DFT results

* Hf4Al3 (Cmmm), Zn substituting for Al, 1 in 12: PBEsol a-axis length 5.308 Å, b lattice parameter 9.170 Å, c-axis lattice parameter 5.337 Å, average distance from the dopant site to its 12 nearest neighbors 2.894 Å, ΔV_atom/V_atom -0.556 %
* InSb, Sn_In, 1 out of 16: PBE a-axis length 6.656 Å, average distance from the dopant site to its 4 nearest neighbors 2.902 Å, ΔV_atom/V_atom 0.736 %
* In₂BiTe₃ (P3̄m1): PBEsol a-axis length 4.414 Å, c-axis lattice parameter 10.93 Å, ρ 7.397 g cm⁻³, mean nearest-neighbor separation 3.118 Å, minimum interatomic distance 3.084 Å
* SnSi₇C₆Ge₂ (Pm), Fe_Si (site 6 of 7), 7.14% Fe doping: PBEsol a-axis length 5.841 Å, b lattice parameter 3.196 Å, c-axis lattice parameter 11.29 Å, average distance from the dopant site to its 2 nearest neighbors 1.923 Å, ΔV_atom/V_atom -1.052 %
* B27 TiSi, Sn_Si, 1 out of 16: PBEsol a-axis length 6.498 Å, b lattice parameter 3.653 Å, c-axis lattice parameter 4.997 Å, average distance from the dopant site to its 9 nearest neighbors 2.684 Å, ΔV_atom/V_atom 2.234 %
* GaIn₃N₄ (P4̄3m): PBE a-axis length 4.925 Å
* wurtzite CdS (P63mc), P substituting for S, under +0.75% of biaxial strain in the (0001) plane, 1 in 18: PBE a-axis length 4.235 Å, c-axis lattice parameter 6.805 Å, average distance from the dopant site to its 4 nearest neighbors 2.532 Å, ΔV_atom/V_atom 0.123 %
* TiTaMo₆ (P4/mmm), Mg_Ti, 1 out of 4: PBE a-axis length 4.496 Å, c-axis lattice parameter 6.370 Å, average distance from the dopant site to its 8 nearest neighbors 2.780 Å, ΔV_atom/V_atom 0.294 %
* Cs₂CaZnBr₆ (Fm3̄m): PBE a-axis length 11.13 Å, ρ 4.101 g cm⁻³, mean nearest-neighbor separation 2.942 Å, average distance from Cs to its 12 nearest neighbors 3.936 Å
* MgSnO₂ (P2₁/m): PBEsol a-axis length 4.979 Å, b lattice parameter 3.517 Å, c-axis lattice parameter 7.456 Å, ρ 4.571 g cm⁻³, mean nearest-neighbor separation 2.035 Å, conventional unit cell angle β 103.1 degrees
* rutile MgF₂, with -2.4% equibiaxial strain applied parallel to (001): PBEsol a-axis length 4.514 Å, c-axis lattice parameter 3.106 Å [expt.: unstrained MgF2 (P42/mnm): a = 4.625, c = 3.052 Å (diffraction)]
* TiHfCN (P4/mmm), Zr substituting for Hf, under +0.5% of biaxial strain in the (001) plane (on the ordered crystal's own axes), 12.5% Zr: PBE a-axis length 3.153 Å, c-axis lattice parameter 4.499 Å, average distance from the dopant site to its 6 nearest neighbors 2.253 Å, ΔV_atom/V_atom 0.117 %